Calculated properties

Q: What does hybrid DFT (HSE06) give for ZnAl2Se2S2 (C2)?
A: The computed band gap is 3.50 eV.

Task: estimate the the study of doping limits (r2SCAN, against HSE06's band edges) result for Y3ScO6 (Ia-3).
Answer: p-type doping limit above the VBM 0.70 eV and E_CBM − E_pin for n-type doping -0.10 eV

Task: estimate the DFT (r2SCAN) result for ErNiSn (Pnma).
Answer: ΔHf -0.70 eV/atom

Task: estimate the DFT (r2SCAN) result for the (111) facet of Mo3Ni (Pm-3n) (no spin).
Answer: workfunction 4.13 eV

Task: estimate the DFT (r2SCAN) result for the (211) surface of ScNiRu (Imma) (no spin).
Answer: workfunction 3.94 eV

Task: estimate the DFT (r2SCAN) result for Ca2Pb3O8 (C2/m).
Answer: shear modulus G 38 GPa and Young's modulus E 101 GPa

Experimentally, YMoB4 (Pbam) has a volume of 10.51 Å³/atom (diffraction).
Q: What does DFT (r2SCAN) give for YMoB4 (Pbam)?
A: The mean atomic volume is 10.6 Å³/atom.

Q: What does DFT (PBEsol) give for CrB-type zirconium monosilicide?
A: The magnetic moment per atom is 0.00 μ_B/atom.

Q: What does DFT (r2SCAN) give for the (210) facet of La3SiCl3 (I4132)?
A: The specific surface energy is 0.57 J m-2.

Task: estimate the DFT (r2SCAN) result for the (114) facet of Pt4Cu3Ge (I4/mmm).
Answer: adsorption energy of H2O calculated with the r²SCAN functional -0.46 eV, adsorption energy of NH3 calculated with the r²SCAN functional -0.85 eV and r2SCAN adsorption energy difference (H2O minus NH3) 0.39 eV

Task: estimate the DFT (r2SCAN) result for interstitial N (N_{i}) in TmPdGa2 (Cmcm) (remark: 4f moments left out).
Answer: N–host binding energy for a single guest atom 0.00 eV, effective volume of one added nitrogen atom 12.1 Å³ and change in total cell magnetisation on addition of one nitrogen atom 0.00 μB

Task: estimate the hybrid DFT (HSE06) result for MgSeO4 (Cmcm).
Answer: computed band gap 5.36 eV